First-principles data

| compound | space group | case | method | remark | result | lab value |
|---|---|---|---|---|---|---|
| GeBi2Te4 | R-3m | atomically thin sheet, layer number N = 1 | DFT-LDA | - | ionization energy 5.35 eV | - |
| CdZnSe2 | P3m1 | (11-20) surface, 6.2 Å film | PW91 | - | ionization energy 5.87 eV | - |
| hcp copper | - | (0001) surface plane, film 4.1 angstroms in thickness | GGA-PBEsol | - | avg. NN distance rNN 2.506 angstrom; slab thickness between the outermost nuclei 2.042 angstrom; closest atom–atom distance 2.506 angstrom | - |
| 3R-tungsten disulphide | - | atomically thin sheet, 5-layer-thick film | PBE+D3(BJ) | doubtful | ionization energy 4.84 eV | WS2 (R3m): ionisation energy = 5.74 eV (film, 1 layer) |
| aluminum diboride | P6/mmm | Hg_Al, on 1 of 8 sublattice sites | GGA-PBEsol | - | lattice parameter a 3.033 angstrom; unit cell dimension c 3.360 angstrom; doped-site bond distance d_avg, averaged over the 12 nearest neighbours 2.516 angstrom; per-atom volume change ΔV/V0 5.327 % | - |
| Ga2InAs2Sb | Cm | Si_Ga, 1 in every 10, with -1% equibiaxial strain parallel to (001) in the ordered crystal's frame | r2SCAN meta-GGA | doubtful | substitution energy 1.28 eV | - |
| CrAgSeTe | R3m | (11-20) surface plane, film 3.8 angstroms in thickness | DFT-LDA | - | specific surface energy 0.49 J/m^2 | - |
| PdAuSn8 | C222 | - | PET-MAD-S 1.6 (machine-learned potential) | - | Voigt–Reuss–Hill shear modulus 19.05 GPa; VRH Young's modulus 51.13 GPa | - |